Computed values

At the PBE level, zinc-blende GaAs(110) (space group F-43m, no. 216) (8.1 Å film) shows an electron affinity of 3.9 eV. As measured, it has an electron affinity of 4.07 eV (single crystal, (110) face, photoelectric threshold minus gap). At the r2SCAN+rVV10 level, the (11-20) surface of Tl2VCS (space group P-6m2) (5.1 Å film) shows an electron affinity of 3.6 eV. At the r²SCAN level, a 2D sheet of HfSSe (space group P3m1, no. 156) (2 layers) (remark: doubtful) shows an electron affinity of 5.1 eV. According to PBE, a 2D sheet of Ge4S2SeTe (space group Pm, no. 6) (2 layers) (remark: doubtful) has an electron affinity of 3.6 eV. At the PBEsol level, the (100) surface plane of HfZrO4 (hafnium zirconium oxide) (space group I-4m2, no. 119) (6.0 Å film) shows an electron affinity of 2.8 eV. According to PBEsol, RbNaClI(110) (space group P4mm, no. 99) (9.7 Å film) has an electron affinity of 1.9 eV. According to PBE0@PBE, Zn2SeTe(11-20) (space group R3m, no. 160) (6.3 Å film) has an electron affinity of 3.1 eV. According to PBEsol, the (100) surface of lautite (CuAsS) (space group Pnma) (11.3 Å film) has an electron affinity of 4.2 eV. At the r2SCAN+D3(BJ) level, a sheet of GaTe (space group R3m) (3 layers) (remark: doubtful) shows an electron affinity of 3.9 eV. At the LDA level, a sheet of In4Se3S (space group Cm) (2 layers) (remark: doubtful) shows an electron affinity of 4.8 eV. According to HSE06@PBE, BaSeS(010) (space group Cc, no. 9) (7.4 Å film) has an electron affinity of 2.4 eV. At the PBEsol level, rock-salt BaO(001) (14.0 Å film) shows an electron affinity of 1.2 eV. In experiments on BaO (Fm-3m), the electron affinity is 1.3 eV. At the r²SCAN level, cubic ZnS(110) (7.6 Å film) shows an electron affinity of 3.3 eV. As measured, it has an electron affinity of 3.8 eV ((110) face, photoemission ionisation energy minus band gap). At the HSE03 level, the neutral S_{Se} defect in a sheet of In2SeS (36-atom cell) (remark: doubtful) shows an electron affinity of 4.2 eV. According to LDA, tetragonal HfO2(100) (14.1 Å film) has an electron affinity of 2.2 eV. In experiments on HfO2 (phase not stated), the electron affinity is 2.5 eV. At the HSE06 level, a 2D sheet of BiSbSe2Te (space group R3m, no. 160) (3 layers) (remark: doubtful: the run may have ended in a false, metastable or unconverged electronic or spin state) shows an electron affinity of 4.6 eV.